Calculated properties

Crystal & Space group & Case & experiment & Functional & Mean atomic volume [Å³/atom] \\
\hline
TaGe2 & P6222 & at 10 GPa & TaGe2 (P6222) at ambient pressure: volume 15.79 Å³/atom (diffraction) & DFT-LDA & 14.8 \\